DFT results

Formula	Space group	Case	Theory	Result	experiment
YO(OH)	P21/m	-	r2SCAN meta-GGA	ΔE<sub>f</sub> -2.87 eV atom⁻¹	-
NbLi<sub>4</sub>Se<sub>2</sub>Cl<sub>3</sub>	R3m	-	HSE06 with spin-orbit coupling	calculated band gap E<sub>g</sub> 1.73 eV	-
ZnLi<sub>6</sub>ON<sub>2</sub>	R-3m	-	HSE06 hybrid DFT	volume 9.5 Å3/atom	-
AuRbI<sub>2</sub>	Pa-3	-	r2SCAN+rVV10	shear modulus of elasticity 3 GPa; modulus of elasticity 7 GPa	-
Ba3Sc4O9	R-3m	temperature: 1200	PET-MAD corrected by r2SCAN	mean linear thermal expansion coefficient from 300 to 1200 K by molecular dynamics with a DFT-corrected potential 13.3 10⁻⁶/K; magnitude of the mean CLTE, 300 K to 1200 K 13.3 10⁻⁶/K	-
Be<sub>15</sub>Rh<sub>2</sub>Li<sub>2</sub>	R-3m	-	DFT (PBE)	ΔE<sub>f</sub> -0.07 eV atom⁻¹	-
TiZrSb	I4/mmm	-	DFT (PBE)	volume 20.7 Å3/atom	-
Cu3CoO4	Pmma	-	r2SCAN+U	mass density 6.37 g cm⁻³; energy relative to competing phases 54 meV/atom	-
γ-MnO<sub>2</sub>	C2/m	compare: elements	DFT-LDA	volume V calculated within the local density approximation (LDA) 9.11 Å3/atom; energy of formation ΔE<sub>f</sub> (DFT-LDA) -1.923 eV atom⁻¹; largest atomic magnetic moment in the local density approximation 2.15 μB	volume = 9.73 Å³/atom (diffraction); MnO2 (pyrolusite, P42/mnm): formation enthalpy = -520.9 kJ/mol (298 K)
EuCN<sub>2</sub>	R-3m	-	DFT (PBE)	magnetization M 1.75 μ_B/atom	-
Co<sub>2</sub>Sr<sub>3</sub>O<sub>6</sub>	Imm2	-	r2SCAN+U	mass density 5.29 g cm⁻³	-
LaMnSiSb	I4/mmm	-	r2SCAN meta-GGA	site magnetic moment (max.) 3.73 μB; saturation magnetisation μ_0M_s 0.00 T; Fermi-level spin polarization magnitude 0.0 %; lowest energy among non-FM spin configurations, referenced to FM -190 meV per magnetic atom	-
Co<sub>7</sub>O<sub>12</sub>	R-3	-	r2SCAN+rVV10	site magnetic moment (max.) 0.36 μB; saturation magnetisation μ_0M_s 0.22 T; Fermi-level spin polarization magnitude 100 %; lowest energy among non-FM spin configurations, referenced to FM 75 meV per magnetic atom	-
CrICl<sub>2</sub>	C2/m	-	r2SCAN+U	ΔE<sub>f</sub> -1.13 eV atom⁻¹	CrICl2 (phase not stated): formation enthalpy = -100 kcal/mol (298 K)
Ni<sub>2</sub>SeBr<sub>2</sub>	P6<sub>3</sub>/mmc	-	r2SCAN+rVV10	magnetization M 0.00 μ_B/atom	-
RhEuSi	P4/nmm	-	r2SCAN meta-GGA	calculated band gap E<sub>g</sub> 0.00 eV	-
CoF3	C2/c	element: Li	r2SCAN+U	mean potential for lithium intercalation 4.85 V; specific capacity Q at full Li insertion 112 mAh/g	-
cubic ScN	-	-	DFT (PBE)	ΔE<sub>f</sub> -1.90 eV atom⁻¹	formation enthalpy = -284.5 kJ/mol, or -1.474 eV/atom (single crystal, 298 K)
SnKO<sub>2</sub>F	P4/mmm	-	r2SCAN meta-GGA	ΔE<sub>f</sub> -2.12 eV atom⁻¹	-
Be<sub>4</sub>Br<sub>3</sub>F<sub>5</sub>	P1	-	HSE06 hybrid DFT	calculated band gap E<sub>g</sub> 6.64 eV	-
V<sub>2</sub>Na<sub>3</sub>Te<sub>2</sub>O<sub>12</sub>	P1	-	r2SCAN meta-GGA	mass density 3.90 g cm⁻³; energy relative to competing phases 48 meV/atom; E<sub>coh</sub> per atom 4.55 eV atom⁻¹	-
PbRbCl<sub>3</sub>	Cmcm	-	r2SCAN+rVV10	ΔE<sub>f</sub> -1.75 eV atom⁻¹	-
C<sub>6</sub>N<sub>2</sub>S<sub>2</sub>Cl<sub>8</sub>	P-1	-	r2SCAN+D4	ΔE<sub>f</sub> 0.00 eV atom⁻¹	-
MnTiI4	C2/m	-	r2SCAN+U+rVV10	volume 34.2 Å3/atom	-